Computed values

Crystal  Space group  Case  Theory  Remark  Result  experiment
Co2VSi  Fm-3m  (211) surface  DFT-r2SCAN  -  WF 4.3 eV  -
GaIn2Pd2(01-11) surface  P-3m1  -  DFT-r2SCAN  on (01−11), with the saddle 0.04 eV below the gas  E_a(H2S(g) dissociative adsorption, r2SCAN) 0.00 eV  -
Ge3Nd2Pt  Pmm2  -  DFT-r2SCAN  -  mean formation energy of a set of vacancies 1.12 eV  -
Sr3Ga2P4  C2/c  (010) surface  r2SCAN+rVV10  -  surface energy σ 0.7 J/m²  -
LaPd2Si2  I4/mmm  -  DFT-r2SCAN  -  G 59 GPa; elastic modulus 153 GPa  -
Cr3C2  Pnma  no spin  DFT-r2SCAN  -  formation enthalpy 0.0 eV per atom  Cr3C2 (orthorhombic, Pnma): formation enthalpy -87.8 kJ/mol (298 K)
cubic Y2O3  Ia-3  (111) surface  DFT-r2SCAN  -  surface energy σ 1.1 J/m²  Y2O3 (cubic, Ia-3): mean surface energy 1.66 J/m² (surface enthalpy)
OPb  P4/nmm  -  DFT-r2SCAN  -  average volume per atom 21 Å^3/atom  volume 19.67 Å³/atom (182 K, diffraction)
AgAlSnSe4  I-4  neutral Se vacancy, Se-rich  r2SCAN+rVV10  -  defect formation enthalpy ΔH_f 2.1 eV  -
BCu16In7O32  C2  -  r2SCAN+U  the magnetic order is undecided  largest atom-resolved magnetic moment 0.63 μB; μ_0M 0.00 T; lowest energy among non-FM spin configurations, referenced to FM -9 meV per magnetic atom  -
BiS6Sc3  P21/m  substitutional strontium on the bismuth site (Sr_Bi)  the study of a defect in HSE06 (with r2SCAN's lattice and size correction)  -  HSE06 donor ionization energy 1.91 eV; HSE06 acceptor ionisation energy of the defect, measured from the top of the valence band 0.50 eV; deepest defect transition level measured from the nearer of the VBM and CBM (HSE06) 0.50 eV  -
CsCo3O6  C2/m  -  DFT-r2SCAN  -  calculated density 4.70 g/cm^3; formation energy ΔE_cp relative to the most competing phases -15 meV per atom; cohesive energy of the solid 4.57 eV per atom  -